Simulation summary

With r2SCAN, we obtain for tetragonal HgGeSb<sub>2</sub> (I-42d) a lattice parameter a of 6.379 angstrom, a lattice constant c of 12.40 angstrom, a density of 6.802 g/cm^3, an average nearest-neighbour interatomic distance of 2.706 angstrom and an average nearest-neighbor distance around Sb (CN = 4) of 2.738 angstrom.
With SCAN, we obtain for monoclinic Mg<sub>2</sub>SnGeO<sub>6</sub> (C2/m) (1 + 1 superlattice) (remark: doubtful) a directionally averaged hole effective mass (harmonic mean) of 1.909 m0.
With r2SCAN, we obtain for cubic MoCr<sub>2</sub> (Fd-3m) a theoretical E<sub>gap</sub> of 0.00 eV.
Calculations on tetragonal MgCdY<sub>6</sub>Al<sub>4</sub> (P4/mmm) (2 + 2 superlattice) with PBEsol yield an enthalpy of formation of -0.38 eV atom⁻¹.
With HSE06, we obtain for trigonal Sr<sub>2</sub>MnZnO<sub>2</sub>S<sub>2</sub> (P3m1) a spectral reflectance at 589 nm of 12.67 %, a n(589 nm) of 2.105, an optical extinction coefficient at a wavelength of 589 nm of 0.000, a n(193 nm) of 2.409 and an optical extinction coefficient at a wavelength of 193 nm of 0.799.
Calculations on cubic Mn<sub>2</sub>CoSn (F-43m) with PBEsol (remark: doubtful) yield a lattice parameter a of 5.918 angstrom, a density of 9.216 g/cm^3, an average nearest-neighbour interatomic distance of 2.562 angstrom and an average nearest-neighbor distance around Sn (CN = 8) of 2.562 angstrom. When it is measured, a = 6.059 Å (polycrystal, powder XRD).
Calculations on trigonal CuPdAu<sub>2</sub>Ni<sub>2</sub>Sn<sub>4</sub> (P3m1) (1 + 1 superlattice) with PET-OMat-S (machine-learned potential) yield a V/N of 18.5 A^3/atom.
With AM05, we obtain for hexagonal La<sub>2</sub>NiCuAs<sub>2</sub> (P-6m2) an enthalpy of formation of -1.01 eV atom⁻¹.
With WC, we obtain for tetragonal Ti<sub>3</sub>Au (P4/mmm) a density of electronic states g(E) within roughly 0.4 eV on either side of the Fermi level of 1.022 states/eV per atom.
With HSE06, we obtain for NbMoWAl (P4/mmm) (1 + 1 superlattice) a density of electronic states g(E) within roughly 0.4 eV on either side of the Fermi level of 0.614 states/eV per atom, a G<sub>VRH</sub> of 74.48 GPa, a VRH Young's modulus of 200.7 GPa, a second-order elastic constant C<sub>11</sub> of 329.4 GPa, a second-order elastic constant C<sub>12</sub> of 150.0 GPa and a second-order elastic constant C<sub>13</sub> of 197.9 GPa.
With PBEsol+D3, we obtain for rhombohedral CsRbBr<sub>2</sub>Cl<sub>4</sub> (R-3m) (1 + 1 superlattice) an effective mass of electrons of 0.91 m0.
With r2SCAN, we obtain for orthorhombic TaFe<sub>2</sub>Ni<sub>2</sub>Zn (Imm2) (1 + 1 superlattice) (remark: doubtful) an atomic orbital magnetic moment (most magnetic element) of 0.050 μB.
With r2SCAN, we obtain for tetragonal Ba<sub>4</sub>ZnCd (P4/mmm) (1 + 1 superlattice) a V/N of 45.6 A^3/atom.
Calculations on orthorhombic Nb<sub>10</sub>CuAg (Cmmm) (1 + 1 superlattice) with WC yield a density of electronic states g(E) within roughly 0.4 eV on either side of the Fermi level of 1.010 states/eV per atom.
With PBEsol, we obtain for orthorhombic Y<sub>6</sub>HfTiO<sub>2</sub> (Pmma) (2 + 2 superlattice) a density of 6.193 g/cm^3, an average nearest-neighbour interatomic distance of 2.557 angstrom, a lattice parameter a of 6.696 angstrom, a b-axis lattice constant of 4.736 angstrom, a lattice constant c of 13.39 angstrom and an average nearest-neighbor distance around Hf (CN = 12) of 3.354 angstrom.
With PBEsol+SOC, we obtain for tetragonal YPt<sub>2</sub>Ga<sub>2</sub> (P4/nmm) a density of electronic states g(E) within roughly 0.4 eV on either side of the Fermi level of 0.503 states/eV per atom.